First-principles data

| formula | symmetry | system | functional | remark | result | lab value |
|---|---|---|---|---|---|---|
| Ba2ZnTeO6 | Fm-3m, cubic | - | PBE | - | average volume per atom 14.5 Å3/atom | - |
| RhCo(11-20) surface | P-6m2, hexagonal | 5.2 Å thick | PBEsol | - | spin polarization around the Fermi energy -34.73 %; largest single-site spin moment (m_max) 2.017 μB | - |
| rock-salt lutetium monosulfide | Fm-3m, cubic | Y_Lu, substituted fraction x = 1/16 | PBEsol | - | unit cell dimension a 5.318 Å; ⟨dNN⟩ (dopant site, 6-fold coordination) 2.694 Å; volumetric strain based on volume per atom 0.598 % | - |
| YRuBi | F-43m | - | TPSS | - | electronic density of states near the Fermi level (within about 0.4 eV) 1.130 states/eV per atom | - |
| Li2Ca2SbAs | Pmm2, orthorhombic | - | PBE | - | unit cell dimension a 4.198 Å; lattice constant b 4.447 Å; c-axis length 7.699 Å; D_calc 3.359 g/cm³; mean nearest-neighbour (NN) spacing 2.755 Å; mean separation ⟨d⟩ between antimony and its 3 closest neighbors 2.632 Å | - |
| HfSnSSe3 | P3m1, trigonal | Te_S, substituted fraction x = 1/4 | PBE | doubtful: it includes the strain energy of another functional's geometry | substitution energy E_sub 0.50 eV | - |
| TaMoSe2Te2 | P3m1, trigonal | Br_Te (next to 3 Ta), substituted fraction x = 1/8 | LDA | - | electronic density of states near the Fermi level (within about 0.4 eV) 0.276 states/eV per atom | - |
| MnNi2Al | Fm-3m | (110) surface, 4.0 Å film | PBEsol | - | surface formation energy 2.04 J m⁻² | - |
| lutetium nickel borocarbide(100) surface | I4/mmm, tetragonal | 5.2 Å thick | r2SCAN | - | surface formation energy 2.55 J m⁻² | - |
| MnFe | P4/mmm, tetragonal | - | PBEsol | doubtful | electronic density of states near the Fermi level (within about 0.2 eV) 1.482 states/eV per atom; Fermi-surface average of vF 3.241 10⁵ m/s | - |
| ScAl3N4 | Pm-3m, cubic | - | PBE | - | average volume per atom 9.4 Å3/atom | - |
| pyrite-type magnesium fluoride | - | O_F, substituted fraction x = 1/16 | mBJ | - | computed HOMO-LUMO gap 6.999 eV | - |
| FeCoNi2B4 | Pm, monoclinic | neutral Fe_Ni (site 2 of 2), 32-atom simulation cell | PBEsol | doubtful: the average over energy may be far from the value at the Fermi level itself, and can even change the other way | electronic density of states near the Fermi level (within about 0.4 eV) 0.391 states/eV per atom | - |
| La3Ti2AlO9 | P-3m1, trigonal | - | PBEsol | - | computed bandgap energy 0.00 eV | - |
| SnGeO4 | Cmmm, orthorhombic | neutral V_O (next to 1 Ge and 2 Sn), 24-atom simulation cell | B3LYP | - | computed largest gap near EF 2.794 eV; computed HOMO-LUMO gap 2.794 eV | - |
| beta-cuprous chloride(10-10) surface | - | 16.6 Å thick | PBE | - | E_vac − E_CBM 4.24 eV | - |
| TaSi3C4 | P3m1 | Nb substituting for Ta, 1 in 4 | RPBE | doubtful: it includes the strain energy of another functional's geometry | substitution energy E_sub 0.27 eV | - |
| Ru2CoNi | Pmmm, orthorhombic | - | PBE | doubtful: it includes the strain energy of another functional's geometry | formation enthalpy 0.19 eV/atom | - |
| Sc5AlN6 | P2/m, monoclinic | - | PBE | - | computed HOMO-LUMO gap 0.153 eV | - |
| Nb2AlC MAX phase | P63/mmc, hexagonal | B_C, 25% B doping | PBE | - | unit cell dimension a 3.134 Å; c-axis length 13.96 Å; ⟨dNN⟩ (dopant site, 6-fold coordination) 2.224 Å; volumetric strain based on volume per atom 1.250 % | - |
| Cd2SeTe(100) surface | Pmn21, orthorhombic | 4.4 Å thick | PBE0@PBE | - | E_vac − E_CBM 2.98 eV | - |
| delta-gallium(II) selenide | - | two-dimensional structure, N = 2 layers | GLLB-SC | - | hole effective mass mh* harmonically averaged over directions 2.945 mₑ | - |
| palladium diselenide | Pa-3, cubic | - | PET-OMAD-S (machine-learned potential) | - | average volume per atom 19.4 Å3/atom | PdSe2 (Pbca): volume 21.20 Å³/atom (diffraction) |
| BiInSe3 | R3m, rhombohedral | two-dimensional structure, N = 2 layers | RPBE+D3(BJ) | doubtful | E_vac − E_CBM 4.36 eV | - |
| CaHfIrZn(110) surface | F-43m, cubic | 9.4 Å thick | RPBE | doubtful: it includes the strain energy of another functional's geometry | surface formation energy 0.84 J m⁻² | - |
| Ca3P2O8 | R-3m, rhombohedral | - | LDA | doubtful: it includes the strain energy of another functional's geometry | formation enthalpy -3.27 eV/atom | Ca3P2O8 (phase not stated): formation enthalpy -4120.8 kJ/mol (single crystal, 298 K) |
| WMoN2(11-20) surface | P3m1, trigonal | 4.4 Å thick | PBE | - | electronic density of states near the Fermi level (within about 0.2 eV) 0.451 states/eV per atom | - |
| L11 PtCo(11-20) surface | - | 6.8 Å thick | PBE | - | vacuum work function 4.78 eV | - |
| MgZn2CdO4 | Pm, monoclinic | - | PBEsol | doubtful | one-third of the trace of the high-frequency dielectric tensor 5.814; directionally averaged long-wavelength refractive index 2.411 | - |
| HfTi2N3 | P-3m1, trigonal | - | PBE | - | unit cell dimension a 3.092 Å; c-axis length 7.492 Å | - |
| ZnCd3Se4 | I-42m | sheet, 1 layer | LDA | - | E_vac − E_CBM 4.22 eV | - |
| Sr2HfSnO6 | I4/m, tetragonal | - | PBEsol | - | frequency of the lowest Γ-point optical mode (negative values denote imaginary frequencies) -75.08 1/cm | - |